DFT results

Compound & Symmetry & Case & Functional & Remark & Result & expt. \\
\hline
gallium aluminum nitride GaAl$_2$N$_3$ & Immm & uniaxial strain ∥ [100]: +0.8% & CHGNet 0.3.0+D3(BJ) (machine-learned potential) & - & volume 9 Å³/atom & - \\
ZrPdS4 & P2/m & +2.4% biaxial strain in the (100) plane, other dimensions held & r2SCAN+rVV10 & - & lowest optical phonon at the zone centre (negative if imaginary) -65.05 cm⁻¹ & - \\
C2 N3 Nb3 Ta2 & Amm2 & +1% isotropic strain within the (001) plane & DFT-r2SCAN & - & volume 11 Å³/atom & - \\
YIn2Ga9N12 & P1 & +3% biaxial strain in the (010) plane & DFT-PBE & - & energy relative to the unstrained cell 19.45 meV/atom; mean in-plane stress, positive in tension 7.784 GPa & - \\
Cu4 O8 Si1 Sn1 & P2/m & +3% isotropic strain within the (001) plane & PET-OMat-S (machine-learned potential) & - & volume 11 Å³/atom & - \\
VNbO4 & Pbcn & - & SCAN & doubtful: it includes the strain energy of another functional's geometry & energy of formation -2.9 eV/atom & - \\
Hf1 O2 S2 Ti1 & Cmmm & at 4 GPa & PBE+U & - & calculated band gap 0.0 eV & - \\
Mo3 S5 Se3 Ta1 & Pm & uniaxial strain ∥ [001]: -1.5% & PBE+D3(BJ) & - & lattice constant a 5.610 Å; lattice constant b 3.239 Å; lattice constant c 12.06 Å; density 6.562 g/cm³; mean distance to the nearest neighbour 2.439 Å; shortest distance from S to its first shell of neighbours 2.405 Å & - \\
calcium manganese oxide Ca$_3$Mn$_2$O$_7$ & Cmcm & uniaxial strain ∥ [001]: -2.4% & DFT-PBE & - & net moment 0.5 μB/atom & - \\
C2 Si1 Ta1 & P3m1 & +4.5% isotropic strain within the (0001) plane & DFT-PBE & - & lattice constant a 3.365 Å; lattice constant c 5.401 Å; density 7.306 g/cm³; mean distance to the nearest neighbour 1.993 Å; shortest distance from Ta to its first shell of neighbours 2.091 Å; longest distance from Ta to its first shell of neighbours 2.161 Å & - \\
cobalt ruthenium silicide Co$_2$RuSi & Fm$\bar{3}$m & - & PET-OMat-S (machine-learned potential) & - & lowest optical phonon at the zone centre (negative if imaginary) 163.1 cm⁻¹ & - \\
Mn3Fe5 & Cmm2 & at 3 GPa & DFT-PBEsol & - & volume 11 Å³/atom & - \\
barium strontium ruthenium oxide BaSrRu$_2$O$_6$ & Amm2 & - & WC & - & density of states within about 0.2 eV of the Fermi level 0.623 states/eV per atom & - \\
As1 I4 Tl1 & Cmmm & - & DFT-PBEsol & without LO-TO splitting & top optical phonon 178 cm-1 & - \\
strontium tin oxide SrSnO$_3$ & R$\bar{3}$ & - & DFT-PBEsol & - & lattice constant a 5.613 Å; lattice constant c 16.09 Å; density 5.771 g/cm³; mean distance to the nearest neighbour 2.142 Å; shortest distance from Sn to its first shell of neighbours 2.075 Å; longest distance from Sn to its first shell of neighbours 2.128 Å & SrSnO3 (perovskite, Pnma): density 6.434 g/cm³ (from unit-cell volume) \\
zirconium aluminum boride ZrAlB$_4$ & Pmmm & - & DFT-r2SCAN & doubtful: it includes the strain energy of another functional's geometry & energy of formation -0.5 eV/atom & - \\
cesium platinum bromide Cs$_2$PtBr$_6$ & Fm$\bar{3}$m & - & PET-OMat-S (machine-learned potential) & - & volume 38 Å³/atom & - \\
Nb2Ti6Si7Ge & Pmmm & at 6 GPa & DFT-r2SCAN & - & calculated band gap 0.0 eV & - \\
zinc oxide ZnO & P6$_3$/mmc & - & GW (G0W0@PBE) & - & calculated band gap 1.7 eV & ZnO (P63mc): band gap 3.44 eV (0 K) \\
aluminum tin telluride AlSnTe$_2$ & P4/mmm & - & LAK & - & volume 31 Å³/atom & - \\
Ag & Fm-3m & - & SCC-DFTB (tight binding) & - & volume 19 Å³/atom & volume 16.87 Å³/atom (diffraction) \\
gallium aluminum nitride GaAlN$_2$ & P3m1 & 12% unlike-species pairs, P3m1 ordering & DFT (LDA) & doubtful: it includes the strain energy of another functional's geometry & energy relative to the P3m1 order with 25% unlike pairs -0.760 meV/atom & - \\
F1 Hf1 N1 & P$\bar{1}$ & - & HSE06@PBE & - & calculated smallest direct gap 4.325 eV & - \\
C1 Ge1 Si3 & Cm & +3% isotropic strain within the (001) plane & DFT-PBEsol & - & lattice constant a 19.13 Å; lattice constant b 3.653 Å; lattice constant c 4.992 Å; density 3.346 g/cm³; mean distance to the nearest neighbour 2.088 Å; shortest distance from Si to its first shell of neighbours 1.914 Å & - \\
indium iron oxide In$_2$Fe$_4$O$_9$ & Pbam & - & DFT-r2SCAN & - & largest spin moment on one atom 4.080 μB & - \\
barium bismuth niobium oxide Ba$_2$BiNbO$_6$ & Amm2 & at 2.5 GPa & DFT-r2SCAN & doubtful: the k-mesh, or the interpolation on it, may be too coarse & volume 16 Å³/atom & - \\
Ge2 Te5 Ti2 & P$\bar{3}$m1 & +0.75% isotropic strain within the (11$\bar{2}$0) plane & DFT (LDA) & - & density of states within about 0.2 eV of the Fermi level 0.722 states/eV per atom & - \\
VTaNbC3 & P-3m1 & P-3m1 order with 33% unlike pairs & vdW-DF-cx & - & density of states within about 0.4 eV of the Fermi level 0.416 states/eV per atom & - \\
2H-WSe2 & P63/mmc & - & optB88-vdW & - & lowest optical phonon at the zone centre (negative if imaginary) 22.74 cm⁻¹ & - \\
B1 In2 Sb3 & I$\bar{4}$m2 & - & PET-OMAD-S (machine-learned potential) & without LO-TO splitting & top optical phonon 466 cm-1 & - \\
B2 WMo & Pm$\bar{3}$m & - & MS2 & - & volume 16 Å³/atom & - \\
Li-Zn compound Li$_2$Zn & P6/mmm & - & DFT-PBEsol & - & elastic Debye temperature 347.1 K & - \\